First-principles data

According to PBEsol, Na2NiO2 (I4/mmm) (remark: not the ground state) has an average volume per atom of 13.9 Å³/atom. When Na2NiO2 (Cmc21) is measured, the volume is 11.84 Å³/atom (diffraction).
At the PBEsol level, Cd4S2SeTe (P3m1) (remark: without LO-TO splitting) shows a highest Γ-point phonon frequency of 285 cm⁻¹.
At the SevenNet-0+D3(BJ) (machine-learned potential) level, KCdSb (No. 129) (+1.5% strain along [110], no Poisson relaxation) (remark: without LO-TO splitting) shows a highest Γ-point phonon frequency of 129 cm⁻¹.
At the PBEsol level, CdHgSeTe (P3m1) shows an a of 4.466 angstrom, a lattice constant c of 7.305 angstrom, a theoretical density of 6.837 g/cm³ and a ⟨d$_{NN}$⟩ of 2.690 angstrom.
At the r2SCAN0 level, AlNbO$_{4}$ (No. 115) shows a theoretical bandgap energy of 4.76 eV.
According to LDA, Co$_{3}$Pt (No. 221) (10 GPa) has a total magnetic moment per atom of 1.27 Bohr magnetons per atom.
At the PBE level, Hg$_{3}$S$_{2}$Se (No. 156) (remark: doubtful) shows an elastic stiffness c44 of 12.69 GPa, a ν$_{VRH}$ of 0.366, a longitudinal acoustic velocity (polycrystalline average) of 2.999 km/s, a v$_{t}$ (polycrystal) of 1.379 km/s and a Debye characteristic temperature from elastic data of 151.8 K.
At the MACE-MPA-0+D3(BJ) (machine-learned potential) level, lithium formate monohydrate (LiCH$_{3}$O$_{3}$) shows an average volume per atom of 10.0 Å³/atom.
According to WC, Ta$_{2}$NbCN$_{2}$ (No. 6) (remark: doubtful: it includes the strain energy of another functional's geometry) has an enthalpy of formation of -1.15 eV/atom.
At the PBE level, ScZnInO$_{4}$ (No. 160) shows an enthalpy of formation of -2.18 eV/atom.
According to PBE, RbAgGeF$_{6}$ (No. 156) (ε_[0001] = -0.8%, uniaxial) has an average volume per atom of 17.0 Å³/atom.
At the PBE level, a sheet of WS$_{2}$ (uniaxial strain of +1.5% parallel to the shortest primitive vector) shows a valence band maximum below the vacuum level of 5.69 eV.
According to PBE, titanium rhenium sulfide (Ti3ReS8) (P-6m2) (pressure: 0.5 GPa) has a maximum spin magnetic moment on a single atom of 0.003 μ_B.
At the r2SCAN level, PdZnAl$_{6}$ (No. 47) (ε_[100] = -3%, uniaxial) shows a theoretical bandgap energy of 0.00 eV.
According to PBE, Cs$_{2}$AgBiIBr$_{5}$ (No. 107) (4 GPa) has an electron effective mass m* of 0.26 m₀.
At the r2SCAN level, CsCl-type IrGa (Pm-3m) (on the lattice of IrAl) (remark: doubtful: differences from other cells or methods may come from unequal k-meshes, smearings or other settings) shows a G$_{VRH}$ of 72.21 GPa, a Young's modulus (Voigt–Reuss–Hill average) of 200.1 GPa, an elastic stiffness c11 of 378.8 GPa, an elastic stiffness c12 of 247.1 GPa, an elastic stiffness c44 of 76.78 GPa and a ν$_{VRH}$ of 0.385.
According to PBE, Ti2NbVO8 (Pmmm) (+1% biaxial strain in the (100) plane) has a mean density of states in a window of roughly ±0.4 eV centred on E$_{F}$ of 0.398 states/eV per atom, an electron spin polarization in an energy window around E$_{F}$ of 62.82 % and a maximum spin magnetic moment on a single atom of 1.270 μ_B.
According to PET-OMAD-S (machine-learned potential), Mg$_{6}$HgTe$_{7}$ (No. 160) has an enthalpy of formation of -0.72 eV/atom.
According to PBE, Hf$_{3}$ZrS$_{8}$ (No. 25) has an enthalpy of formation of -1.31 eV/atom.
According to MACE-MPA-0 (machine-learned potential), NiSi2 (Fm-3m) (-1.2% uniaxial strain along [001]) (remark: without LO-TO splitting) has a highest Γ-point phonon frequency of 280 cm⁻¹.
According to LDA, SiC$_{3}$ (No. 25) (8 GPa) (remark: doubtful: it relaxed to a cell whose proportions differ from the given one's by over 8%) has an average volume per atom of 9.5 Å³/atom.
According to PBE+U, K2Ti2MnO7 (P21212) has a total magnetic moment per atom of 0.25 Bohr magnetons per atom.
According to PBEsol, Sc3GaN4 (C2/m) (remark: doubtful) has a static dielectric constant κ of 55.8.
According to LDA, pyrite-type MgO$_{2}$ ((110) biaxial strain, ε = -0.5%) has a static dielectric constant κ of 6.1.